crystal; space group; case; method; remark; result; experiment
PdNiSi2; P4mm; -; PBE; -; formation energy from the elements -0.4 eV per atom; -
SnIn2CuO6; No. 187; -; PBE; -; "mass density 6.474 g/cc; mean NN distance 2.039 Å; a 3.582 Å; c lattice constant 11.72 Å; ⟨d⟩ from the Cu site to its 5 NNs 2.016 Å"; -
TiSc2GeO7; No. 36; -; SevenNet-l3i5+D3(BJ) (machine-learned potential); -; lowest zone-center optical phonon frequency (negative if imaginary) 39.93 cm-1; -
Ag2CuO3; C2/c; -; PBEsol; -; "a 11.51 Å; lattice constant b 4.556 Å; c lattice constant 6.740 Å; mass density 6.966 g/cc; mean NN distance 1.974 Å; β angle of the conventional unit cell 118.0 °"; -
InGa2As3; I-4m2; -; LDA; doubtful; "second-order elastic constant C44 46.67 GPa; νH 0.267; Vickers hardness (empirical model) 5.479 GPa; longitudinal sound speed in the polycrystalline material 4.541 km/s; aggregate shear-wave velocity VS 2.561 km/s; Debye temperature from elastic wave velocities 294.2 K"; -
antiperovskite SnCa3O; -; under +1.2% shear between [001] and [110]; SevenNet-l3i5 (machine-learned potential); -; "strain energy 0.362 meV atom⁻¹; shearing stress (τ) 0.426 GPa"; -
AgInO; No. 111; -; PBE; -; average volume per atom 21 Å^3/atom; -
BiInAu3; No. 10; -; PBEsol; -; "a 6.015 Å; lattice constant b 4.758 Å; c lattice constant 7.800 Å; mass density 13.62 g/cc; mean NN distance 2.785 Å; β angle of the conventional unit cell 91.80 °"; -
W4SSe7; No. 6; under +3.6% shear between [010] and [001]; LDA; -; hole effective mass (harmonic mean over directions) 0.825 m₀; -
HfSiC2; No. 156; -; HSE06@PBE; -; computed electronic band gap 1.9 eV; -
FeNi; No. 221; -; LDA; -; average volume per atom 11 Å^3/atom; FeNi (P4/mmm): volume = 11.49 Å³/atom (diffraction)
FeMgSrH6; No. 216; lattice fixed to that of BaMgFeH6; PBEsol; doubtful; lowest zone-center optical phonon frequency (negative if imaginary) 74.24 cm-1; -
CdPb5S4Se2; No. 12; -; PBE; -; "mass density 7.327 g/cc; mean NN distance 2.870 Å; a 21.82 Å; lattice constant b 4.273 Å; c lattice constant 7.369 Å; β angle of the conventional unit cell 108.9 °"; -
Li2Si2O5; No. 37; +3% biaxial strain parallel to (001), zero out-of-plane strain; PBEsol; -; CBM effective mass 0.55 m₀; -
SnPtSe4; P2/m; -0.5% biaxial strain in the (100) plane; r²SCAN+D3(BJ); -; "strain energy 0.567 meV atom⁻¹; avg. in-plane stress (+ = tension) -0.757 GPa"; -
Ga2MgLi; No. 10; -; MACE-MPA-0 (machine-learned potential); -; average volume per atom 18 Å^3/atom; -
In3Ru; No. 136; uniaxially strained by -1.5% along [001]; r²SCAN; -; strain averaged over the two transverse directions 0.466 %; -
Zn8S7Se; No. 156; -0.75% equibiaxial strain in (0001); Stillinger-Weber (force field); -; "strain energy 0.806 meV atom⁻¹; avg. in-plane stress (+ = tension) -0.865 GPa"; -
VInTe4; No. 187; -; r²SCAN; -; net magnetization 0.3 μB per atom; -
Zn2MgO3; No. 156; -3% equibiaxial strain in (0001); HSE06@PBE; -; computed electronic band gap 3.1 eV; Zn2MgO3 (alloy, P63mc): band gap = 3.99 eV (film, optical transmission)
Mo2SeTe3; -; isolated sheet, uniaxially strained by -1% along a shortest lattice vector; PBE; doubtful; electron affinity 3.9 eV; -
SnHgPb4S6; No. 164; -; PBE; -; "a 4.189 Å; c lattice constant 20.35 Å; mass density 7.198 g/cc; mean NN distance 2.935 Å"; -
ZnCdMg2S4; No. 6; +2.25% biaxial strain parallel to (010), zero out-of-plane strain; PET-OMAD-S (machine-learned potential); -; "strain energy 9.493 meV atom⁻¹; avg. in-plane stress (+ = tension) 2.901 GPa"; -
SrZrO3; R3m; -; LDA; -; computed electronic band gap 3.5 eV; -
ZrAl2SrO6; No. 155; -; HSE06@PBE; -; computed electronic band gap 5.6 eV; -
AgAuNi2; No. 25; -; WC; -; net magnetization 0.2 μB per atom; -
YScIr4; F-43m; -; PET-OMat-S (machine-learned potential); -; "Voigt–Reuss–Hill shear modulus 87.95 GPa; polycrystalline Young's modulus (Hill) 230.5 GPa; second-order elastic constant C11 289.9 GPa; second-order elastic constant C12 158.8 GPa; second-order elastic constant C44 107.0 GPa"; -
MoW3S6Se2; No. 156; -; HSE06; -; computed electronic band gap 1.1 eV; -
HfSi3N4; No. 123; -; PBEsol; -; average volume per atom 12 Å^3/atom; -
SnGeSe2; -; sheet, +3.6% biaxial strain in its plane; LDA; -; CBM effective mass 0.17 m₀; -
TiSrO3; No. 160; -; HSE06; -; computed electronic band gap 3.6 eV; TiSrO3 (Pm-3m): band gap = 3.2 eV (bulk)
WNb; No. 65; uniaxially strained by +1.5% along [010]; PBEsol; without LO-TO splitting; maximum zone-center phonon frequency (no LO-TO splitting) 237 cm-1; -